First-principles data

We ran AM05 on barium bismuth antimonide (Ba4BiSb) (space group I4mm) (-1% isotropic strain within the (001) plane) and found that its volume is 41.8 Å³ per atom. In the lab, Ti (P63/mmc) shows a volume of 17.66 Å³/atom (diffraction). We ran r²SCAN on α-titanium and found that its volume is 17.3 Å³ per atom. We ran PW91 on LiNbO3-type FeTiO3 (remark: doubtful) and found that its density of states within about 0.2 eV of the Fermi level is 0.424 states/eV per atom and its spin polarisation near the Fermi level is -100 %. We ran GGA-PBEsol on CdZn3Se2Te2 (space group Pm) (+1.2% biaxial strain in the (001) plane) and found that its energy relative to the unstrained cell is 1.974 meV/atom and its mean in-plane stress, positive in tension is 1.103 GPa. We ran GGA-PBE on cadmium metastannate (space group R32) and found that its mean electron effective mass is 0.15 electron masses. When magnesium aluminum nitride (Mg3Al2N4) (space group C2/c) (-1.5% isotropic strain within the (010) plane) is calculated with HSE06@PBE, the theoretical band gap is 4.15 eV. When a two-dimensional (2D) nanosheet of ordered Ga0.5In0.5SbTe3 is calculated with GGA-PBEsol (remark: doubtful: the gap is so narrow that the bands may be crossed or inverted), the theoretical band gap is 0.04 eV. When TiMoSi4 (space group F222) is calculated with GGA-PBE, the density of states within about 0.2 eV of the Fermi level is 0.358 states/eV per atom. When ordered Sc0.5Ga0.5N (space group P3m1) (+2% (11-20) biaxial strain, out-of-plane dimension fixed) is calculated with GGA-PBE, the mean distance to the nearest neighbour is 2.030 Å, the shortest distance from N to its first shell of neighbours is 1.991 Å and the longest distance from N to its first shell of neighbours is 2.182 Å. When the Ti-Co-Ni-Cu compound Ti4CoNiCu2 (space group P4mm) (+3.6% (110) biaxial strain, out-of-plane dimension fixed) is calculated with SevenNet-l3i5 (machine-learned potential), the energy relative to the unstrained cell is 45.10 meV/atom and the mean in-plane stress, positive in tension is 12.71 GPa. We ran PET-OMat-S (machine-learned potential) on the La-Mg-In compound La2MgIn9 (space group P-3m1) (+3% isotropic strain within the (0001) plane) and found that its energy relative to the unstrained cell is 10.93 meV/atom and its mean in-plane stress, positive in tension is 1.990 GPa. When TiSr2N2Br2 (space group I4/mmm) (at a pressure of 10 GPa) is calculated with CHGNet 0.3.0 (machine-learned potential), the volume is 17.8 Å³ per atom.